Q: What does DSH give for CsLiZrF6 (P312) (-3% biaxial strain in the (0001) plane)?
A: The computed lowest direct bandgap is 12.94 eV.

Task: estimate the DD-RSH-CAM result for RbAuF$_6$ (rubidium gold fluoride) (R-3) (biaxially strained by +1% in the (0001) plane, cell otherwise fixed).
Answer: computed lowest direct bandgap 8.648 eV

Q: What does rVV10 give for C$_4$H$_5$NO$_4$Se (P-1) (constrained to the C$_4$H$_5$NO$_4$S lattice)?
A: The computed lowest direct bandgap is 2.410 eV.

Q: What does r²SCAN0 give for HfSn$_3$S$_6$Se$_2$ (P3m1)?
A: The computed lowest direct bandgap is 2.560 eV and the median ħω of optical transitions is 6.982 eV.

Task: estimate the r²SCAN-L result for In$_5$Ga$_3$Se$_7$S (P3m1) (external pressure of 2 GPa).
Answer: computed lowest direct bandgap 0.801 eV

Q: What does HISS give for C$_2$Cl$_4$N$_3$As (Cmcm) (constrained to the C$_2$Cl$_4$N$_3$P lattice)?
A: The computed lowest direct bandgap is 4.787 eV.

Q: What does HSE06 give for Li4SiGeS6 (Cm) (+3% biaxial strain in the (001) plane)?
A: The computed lowest direct bandgap is 2.451 eV, the strain-induced change in total energy is 7.733 meV atom⁻¹ and the mean in-plane normal stress in the tension-positive convention is 2.077 GPa.

Q: What does HSE06 give for Cd$_3$Zn$_2$STe$_4$ (Cm) (external pressure of 1 GPa)?
A: The computed lowest direct bandgap is 1.648 eV and the reciprocal of the direction-averaged inverse hole effective mass is 0.262 m_0.

Task: estimate the HSE06 result for Ga$_7$P$_2$Bi$_4$Sb (R3m) (remark: doubtful).
Answer: computed lowest direct bandgap 0.252 eV

Q: What does HSE06 give for Ca4TiN4 (P-1) (-3% uniaxial strain along [001], other dimensions held)?
A: The computed lowest direct bandgap is 2.730 eV.

Q: What does SOGGA11 give for Pb2Zn4SSe5 (P3m1)?
A: The computed lowest direct bandgap is 1.363 eV.

Task: estimate the mTASK result for SbNS$_2$F$_6$ (C2/m) (external pressure of 1 GPa).
Answer: computed lowest direct bandgap 3.411 eV

Q: What does evGW0@r²SCAN give for Al$_4$PAsSb$_2$ (I-42m)?
A: The computed lowest direct bandgap is 1.756 eV.

Q: What does HSE06 give for MgSnCl6 (P312)?
A: The computed lowest direct bandgap is 3.235 eV, the Voigt–Reuss–Hill shear modulus is 18.74 GPa, the Young's modulus (Voigt–Reuss–Hill average) is 47.33 GPa, the elastic modulus C$_{11}$ is 55.66 GPa, the elastic modulus C$_{12}$ is 20.27 GPa and the elastic modulus C$_{13}$ is 20.47 GPa.

Q: What does HSE12s give for Na$_2$PbSiSe$_4$ (I-42m) (constrained to the Na$_2$BaSiSe$_4$ lattice)?
A: The computed lowest direct bandgap is 2.415 eV.

Q: What does optB88-vdW give for Ag$_2$CdBr$_2$I$_2$ (P1)?
A: The computed lowest direct bandgap is 1.578 eV.

Task: estimate the TPSS result for zinc-blende BeS (F-43m) (+2% biaxial strain in the (001) plane, other dimensions held).
Answer: computed lowest direct bandgap 5.787 eV

Q: What does MS2 give for ordered Hf$_{0.5}$Ti$_{0.5}$O$_2$ (P-4m2) (constrained to the HfSnO$_4$ lattice)?
A: The computed lowest direct bandgap is 2.772 eV.

Q: What does DSH give for ScAgOSe (P4/nmm)?
A: The computed lowest direct bandgap is 2.194 eV.

Task: estimate the GW (G₀W₀@r²SCAN) result for Ga$_4$AlInN$_6$ (gallium aluminum indium nitride) (Cmmm) ([001] axis strained by +1.6%, remaining dimensions unchanged).
Answer: computed lowest direct bandgap 2.518 eV

Q: What does HSEsol give for MgC$_2$ (magnesium carbide) (P4$_2$/mnm)?
A: The computed lowest direct bandgap is 3.840 eV.

Task: estimate the HSE06 result for Ba$_3$Te$_2$O$_9$ (R-3m).
Answer: computed lowest direct bandgap 1.591 eV, Voigt–Reuss–Hill shear modulus 56.51 GPa, Young's modulus (Voigt–Reuss–Hill average) 142.3 GPa, elastic modulus C$_{11}$ 206.6 GPa, elastic modulus C$_{12}$ 62.60 GPa and elastic modulus C$_{13}$ 52.88 GPa

Task: estimate the PBE0 result for ordered Cd$_{0.25}$Hg$_{0.75}$S (R3m) (+2.4% axial strain in the [1-100] direction).
Answer: computed lowest direct bandgap 1.164 eV

Task: estimate the HSE06 result for KRbSe$_2$O$_8$F$_2$ (P1).
Answer: computed lowest direct bandgap 5.691 eV

Task: estimate the HSE06+D3(BJ) result for C$_{16}$H$_{11}$IO (P1) (external pressure of 2 GPa).
Answer: computed lowest direct bandgap 2.642 eV and reciprocal of the direction-averaged inverse hole effective mass 2.000 m_0

Task: estimate the PBEsol result for delafossite YCuO2 (R-3m) (+2.4% biaxial strain in the (10-10) plane).
Answer: computed lowest direct bandgap 2.683 eV

Q: What does HSEsol give for S$_2$I (C2/m)?
A: The computed lowest direct bandgap is 1.457 eV.

Q: What does WC give for Ga3Al5As8 (Cm) (+0.75% uniaxial strain along [001])?
A: The computed lowest direct bandgap is 1.040 eV.

Q: What does r²SCAN give for MgLa$_2$SnO$_6$ (magnesium lanthanum tin oxide) (R-3)?
A: The computed lowest direct bandgap is 5.106 eV.

Task: estimate the DD-r²SCANH result for PbZn$_7$O$_8$ (lead zinc oxide) (P3m1).
Answer: computed lowest direct bandgap 3.770 eV

Task: estimate the r²SCAN+rVV10 result for MnSe (manganese selenide) (P-3m1) (-1% (0001) biaxial strain).
Answer: computed lowest direct bandgap 1.948 eV
In the lab, MnSe (F-43m) shows a band gap of 3.4 eV (film).

Task: estimate the r²SCANh result for SnRaF6 (R-3, No. 148).
Answer: computed lowest direct bandgap 7.393 eV